DFT results

r2SCAN+rVV10 run on Sc18Sb4N17 (P-3m1) finished: volume = 13 Å³ per atom
r²SCAN run on CsTiTa2S6 (P-62m) finished: volume = 26 Å³ per atom
r²SCAN run on Mg3TeO6 (C2/c) finished: volume = 11 Å³ per atom
r2SCAN+rVV10 run on TlTaF8 (Cmmm) finished: volume = 14 Å³ per atom
r²SCAN run on K2CaCu2Ge2Se6 (C2) finished: volume = 27 Å³ per atom
r2SCAN+rVV10 run on PbBi8Sc7Te24 (R3m) finished: volume = 33 Å³ per atom
r²SCAN run on Sc4Zr2Nb4GeC8 (P2/m) finished: volume = 13 Å³ per atom
r²SCAN run on Ti7WSnO (C2221) finished: volume = 16 Å³ per atom
r²SCAN run on Co18Ag20Ge3 (P-3) finished: volume = 14 Å³ per atom
r2SCAN+D4 run on TiAsTe4 (Cmc21) finished: volume = 28 Å³ per atom
r²SCAN run on AgPtO3 (Cmmm) finished: volume = 12 Å³ per atom
r²SCAN run on MgHf12PbGe4C6 (P-6) finished: volume = 16 Å³ per atom
r²SCAN run on Mo2FeAl3 (R-3m) finished: volume = 14 Å³ per atom
r²SCAN run on Ga5V4O16(PO4)·H2O (P1) finished: volume = 17 Å³ per atom
r²SCAN run on YAlO3 (P63cm) finished: volume = 12 Å³ per atom [observed: YAlO3 (P63/mmc): volume 12.34 Å³/atom (diffraction)]
r2SCAN+rVV10 run on BaTiNb2Ge2Sb2 (Fmmm) finished: volume = 23 Å³ per atom
r²SCAN run on ordered La3In0.5Al1.5Se7 (P3) finished: volume = 27 Å³ per atom
r2SCAN+U run on KNiVO4 (R-3) finished: volume = 15 Å³ per atom
r2SCAN+rVV10 run on KInGe4Se9S (C2) finished: volume = 35 Å³ per atom
r²SCAN run on K2LiVO4 (C2/m) finished: volume = 15 Å³ per atom [observed: volume 15.24 Å³/atom (diffraction)]
r²SCAN run on Y3Th5Co5Si9 (Amm2) finished: volume = 21 Å³ per atom
PBEsol run on breithauptite (NiSb) (P63/mmc) finished: volume = 17 Å³ per atom [observed: volume 17.28 Å³/atom (diffraction)]
r²SCAN run on Ir6ZnGa4Al (Immm) finished: volume = 14 Å³ per atom
r²SCAN run on Ni3Ir13 (Amm2) finished: volume = 14 Å³ per atom
r²SCAN run on Ti2InN (P-3m1) finished: volume = 15 Å³ per atom
r²SCAN run on Ti4Ru7As6 (Im-3m) finished: volume = 15 Å³ per atom
r²SCAN run on TiAl2Ge (I4/mmm) finished: volume = 16 Å³ per atom
r2SCAN+rVV10 run on Sr4As2O (I4/mmm) finished: volume = 27 Å³ per atom
r2SCAN+rVV10 run on KNaAl2Te2S2 (C2/c) finished: volume = 29 Å³ per atom
r²SCAN run on Ti11GeSi4 (I422) finished: volume = 16 Å³ per atom
r²SCAN run on ordered Sc2In0.5Ga0.5 (P-6m2) finished: volume = 22 Å³ per atom
r2SCAN+rVV10 run on HgCd2O2(OH)Cl (C2/m) finished: volume = 15 Å³ per atom